ordered Ga₀.₂₅Al₀.₇₅Sb₀.₂₅As₀.₇₅ (space group P3m1) / SCAN / computed Eg: 0.2 eV
RhScAl₂S₆ (space group R3̄) / DFT-PBEsol / transverse acoustic velocity vT in polycrystalline form: 3.631 km s⁻¹ / ΘD (elastic): 457.0 K
AgCdAsS₄ (space group I4̄) / mBJ / computed direct band gap: 2.275 eV
MgZrAuPd (space group F4̄3m) / DFT-PBEsol / lowest zone-centre optic mode frequency (negative when imaginary): 68.75 cm-1
HfVAl (space group P4/nmm) / WC (remark: doubtful: it includes the strain energy of another functional's geometry) / E_f: -0.2 eV per atom
InAlPAs (space group P3m1) / DFT-PBEsol / lowest zone-centre optic mode frequency (negative when imaginary): 40.95 cm-1
Ti₅V₃ (space group P4/mmm) / DFT-PBEsol / E_f: 0.1 eV per atom
SnSiTe₃ (space group P3̄1m) / BEEF-vdW / electronic density of states near the Fermi level (within about 0.4 eV): 0.403 states/eV per atom
Sr₂N₂Cl (space group C2/c) / DFT-r2SCAN / V/N: 20 A^3/atom
Hf₂PtSe₆ (space group R3̄) / rVV10 / CBM effective mass: 0.60 m₀
4H-SiC, +1.6% [112̄0] uniaxial strain / PET-OMAD-S+D3(BJ) (machine-learned potential) / V/N: 10 A^3/atom; vs lab value: unstrained SiC (R3m): volume 10.36 Å³/atom (diffraction)
ordered Ga₀.₂₅Al₀.₇₅N (space group P4̄3m), pressurized to 5 GPa / HSE06+BSE / BSE refractive index at 589 nm: 2.239
Mg₂CdSe₂Te (space group Cmc2₁) / DFT-PBEsol / lowest zone-centre optic mode frequency (negative when imaginary): 37.81 cm-1 / average high-frequency dielectric constant: 5.857 / orientationally averaged refractive index in the long-wavelength limit: 2.420
ordered GaP₀.₈Sb₀.₂ (space group R3m) / DFT-PBEsol / V/N: 22 A^3/atom
Hf₂W₃CN₄ (space group P3m1) / LDA (VWN) / electronic density of states near the Fermi level (within about 0.2 eV): 0.355 states/eV per atom
SrMgAl₃ (space group I4̄m2) / DFT (LDA) / V/N: 22 A^3/atom